{"formula": "andalusite (Al2SiO5)", "case": "Fe_Al (5-fold site), 1 in 16", "experiment": "undoped Al2SiO5 (andalusite, Pnnm): band gap = 9.2 eV (300 K, normal-incidence specular reflectance)", "xc": "r²SCAN", "calculated maximum bandgap in the neighbourhood of the Fermi energy [eV]": 2.047, "calculated E_LUMO − E_HOMO [eV]": 2.047}
{"formula": "ordered Sr0.5Ca0.5Ga2O4", "sg": "Imm2, orthorhombic", "case": "Sr_i⁰, 28-atom cell", "xc": "r²SCAN", "calculated maximum bandgap in the neighbourhood of the Fermi energy [eV]": 3.104, "calculated E_LUMO − E_HOMO [eV]": 3.104}
{"formula": "2H ε-gallium selenide", "case": "Mg_Se (site 2 of 2), 1 in 16", "experiment": "undoped GaSe (P-6m2): band gap = 2.0 eV (300 K)", "xc": "HSE06", "calculated maximum bandgap in the neighbourhood of the Fermi energy [eV]": 0.350, "calculated E_LUMO − E_HOMO [eV]": 0.000}
{"formula": "RbGaH2", "sg": "Pnma", "case": "Zn substituting for Ga, 1 in 16", "xc": "LDA", "calculated maximum bandgap in the neighbourhood of the Fermi energy [eV]": 0.846, "calculated E_LUMO − E_HOMO [eV]": 0.000}
{"formula": "ordered W0.25Mo0.75SSe", "sg": "Pmm2, orthorhombic", "xc": "HSE06", "calculated maximum bandgap in the neighbourhood of the Fermi energy [eV]": 1.335, "calculated E_LUMO − E_HOMO [eV]": 1.335}
{"formula": "InSr2NaBr6", "sg": "R3, rhombohedral", "case": "V_Br⁰ (site 2 of 2), 30-atom cell", "xc": "rev-vdW-DF2", "calculated maximum bandgap in the neighbourhood of the Fermi energy [eV]": 2.362, "calculated E_LUMO − E_HOMO [eV]": 0.543}
{"formula": "Tl2ScYTe4", "sg": "P2/m, monoclinic", "case": "V_Y⁰, 32-atom cell", "xc": "OFR2", "calculated maximum bandgap in the neighbourhood of the Fermi energy [eV]": 0.564, "calculated E_LUMO − E_HOMO [eV]": 0.000}
{"formula": "CsClF2", "sg": "R-3m, rhombohedral", "case": "V_Cl⁰, 32-atom cell", "xc": "HSE06", "calculated maximum bandgap in the neighbourhood of the Fermi energy [eV]": 5.571, "calculated E_LUMO − E_HOMO [eV]": 0.017, "cell spin magnetic moment [Bohr magnetons]": 1, "largest on-site spin moment [Bohr magnetons]": 0.419}
{"formula": "ordered Mg0.5Cd0.25Zn0.25O", "sg": "Pm, monoclinic", "xc": "r²SCAN+rVV10", "calculated maximum bandgap in the neighbourhood of the Fermi energy [eV]": 1.627, "calculated E_LUMO − E_HOMO [eV]": 1.627}
{"formula": "TiSi7C8", "sg": "Cm, monoclinic", "xc": "HSE06", "calculated maximum bandgap in the neighbourhood of the Fermi energy [eV]": 2.508, "calculated E_LUMO − E_HOMO [eV]": 2.508}
{"formula": "Ga4Al4TeSe7", "sg": "P3m1", "case": "neutral Ga vacancy (site 1 of 4), 48-atom cell", "xc": "r²SCAN+D3(BJ)", "calculated maximum bandgap in the neighbourhood of the Fermi energy [eV]": 0.749, "calculated E_LUMO − E_HOMO [eV]": 0.000}
{"formula": "Al3Ga2N4P", "sg": "I-4m2, tetragonal", "xc": "TPSSh", "calculated maximum bandgap in the neighbourhood of the Fermi energy [eV]": 0.519, "calculated E_LUMO − E_HOMO [eV]": 0.519}
{"formula": "LaCu2BiO2Se2", "sg": "P4mm", "case": "I substituting for Se (site 2 of 2), 1 in 8", "xc": "HSE06", "calculated maximum bandgap in the neighbourhood of the Fermi energy [eV]": 0.548, "calculated E_LUMO − E_HOMO [eV]": 0.000}
{"formula": "Zn7S6Se", "sg": "Imm2", "case": "neutral Se-on-S antisite (site 2 of 3), 28-atom cell", "xc": "GGA-PBEsol", "calculated maximum bandgap in the neighbourhood of the Fermi energy [eV]": 1.806, "calculated E_LUMO − E_HOMO [eV]": 1.806}
{"formula": "TiSiC2", "sg": "R3m", "case": "Hf substituting for Ti (site 2 of 2), 1 in 8", "xc": "GGA-PBEsol", "calculated maximum bandgap in the neighbourhood of the Fermi energy [eV]": 0.936, "calculated E_LUMO − E_HOMO [eV]": 0.936}
{"formula": "Zn5CdS5Se", "sg": "R3, rhombohedral", "xc": "r²SCAN+D4", "calculated maximum bandgap in the neighbourhood of the Fermi energy [eV]": 2.406, "calculated E_LUMO − E_HOMO [eV]": 2.406}